1. Al3NP2 (No. 156): DFT-PBEsol (remark: doubtful) linear expansion coefficient α∥c at 300 K -1.408 ×10⁻⁶ K⁻¹
2. Ta2Be (I4/mcm): DFT-PBEsol formation energy per atom -0.1 eV atom⁻¹
3. magnesium cyanamide (No. 166): HSE06@PBE calculated minimum direct band gap 5.869 eV
4. half-Heusler PtHfGe, +2.4% uniaxial deformation along [001], cell otherwise fixed: DFT-r2SCAN (remark: doubtful) average electron effective mass 1.02 mₑ
5. hexagonal Na3Sb (P63/mmc): DFT (LDA) harmonic mean of the directional hole effective masses 0.204 mₑ
6. SnGaPbH (No. 156): DFT (LDA) (remark: doubtful) density of states N(E) averaged over approximately EF ± 0.2 eV 0.173 states/eV per atom
7. rock-salt LiBr (Fm-3m), at 10 GPa: DFT-PBEsol atomic volume 16 Å³/atom [experimental value: LiBr (Fm-3m) at ambient pressure: volume = 20.81 Å³/atom (diffraction)]
8. delta′-niobium nitride (No. 194): DFT-PBE density of states N(E) averaged over approximately EF ± 0.2 eV 0.213 states/eV per atom, average vF 4.313 10⁵ m/s, orientationally averaged unscreened plasma frequency 3.212 eV, bare in-plane plasma frequency ωp,ab 3.009 eV, Drude plasma energy ħω_p along the c axis 3.583 eV, product of resistivity and electron mean free path, averaged over directions 22.35 10⁻¹⁶ Ω m² [experimental value: NbN (Fm-3m): plasma energy = 8.89 eV (film, Drude-Lorentz fit to a published dielectric function), plasma energy = 7.17 eV (film, 295 K, Drude-Lorentz fit to published optical spectra), plasma energy = 10.6 eV (film, ellipsometry)]
9. rock-salt lead selenide (No. 225): SCAN formation energy per atom -0.6 eV atom⁻¹ [experimental value: formation enthalpy = -98.5 kJ/mol (298.15 K)]
10. rhombohedral sodium azide: PET-OMAD-S (machine-learned potential) (remark: without LO-TO splitting) highest optical phonon frequency at Γ 2196 1/cm
11. cubic magnesium germanide: DFT-PBEsol (remark: doubtful: the gap is so narrow that the bands may be crossed or inverted) calculated VBM–CBM gap 0.1 eV [experimental value: band gap = 0.57 eV (0 K, indirect)]
12. wurtzite AlP (P63mc): GLLB-SC average electron effective mass 0.33 mₑ